{"compound": "Mo3Ag2Si5", "space_group": "No. 129", "method": "r2SCAN", "V/N [Å³/atom]": 14.4}
{"compound": "Mg2GeO4", "space_group": "Fd-3m", "method": "AFQMC on the volume (with the RPA's size correction)", "AFQMC atomic volume [Å³/atom]": 10.05, "relative AFQMC correction to the equilibrium volume [%]": 0.3, "bulk modulus K calculated with AFQMC [GPa]": 175, "experiment": "volume 10.01 Å³/atom (diffraction), bulk modulus 179 GPa (spinel, single crystal, 298 K, adiabatic)"}
{"compound": "La5Ni2As", "space_group": "Pna21", "method": "r2SCAN", "theoretical density [g/cm³]": 6.75, "ΔE vs. competing phases [meV per atom]": 43, "cohesive energy per atom [eV per atom]": 4.55, "density of states at the Fermi energy [per eV per atom]": 0.67}
{"compound": "YCoSbO6", "space_group": "No. 2", "method": "r²SCAN+U+rVV10", "theoretical density [g/cm³]": 6.13}
{"compound": "Ba3Mg2O5", "space_group": "No. 36", "system": "treated as non-magnetic", "method": "r²SCAN+U", "theoretical density [g/cm³]": 5.03}
{"compound": "HfTaN3", "space_group": "No. 54", "method": "r2SCAN", "formation energy [eV per atom]": -1.59}
{"compound": "InCrMo2O6", "space_group": "R3", "method": "r²SCANh", "magnetization M [Bohr magnetons per atom]": 0.30}
{"compound": "Fe3Al3Ge4", "space_group": "No. 229", "method": "r2SCAN", "shear modulus G [GPa]": 56, "E [GPa]": 141}
{"compound": "Zr3Pd4B3", "space_group": "No. 150", "method": "r2SCAN", "magnetization M [Bohr magnetons per atom]": 0.00}
{"compound": "BaCr2Te4", "space_group": "Pnma", "method": "r²SCAN+rVV10", "remark": "the magnetic order is undecided", "max. atomic moment [μB]": 3.21, "saturation magnetic polarisation Js [T]": 0.34, "Fermi-level spin polarization magnitude [%]": 99, "E(lowest non-FM order) − E(FM) [meV per magnetic atom]": 0.0}
{"compound": "Ca2RuO5", "space_group": "No. 19", "method": "r2SCAN", "theoretical density [g/cm³]": 4.35, "ΔE vs. competing phases [meV per atom]": 46, "cohesive energy per atom [eV per atom]": 5.25}
{"compound": "Tl2Mn2(SO4)3", "space_group": "P213", "method": "r²SCAN+U+rVV10", "shear modulus G [GPa]": 29, "E [GPa]": 74}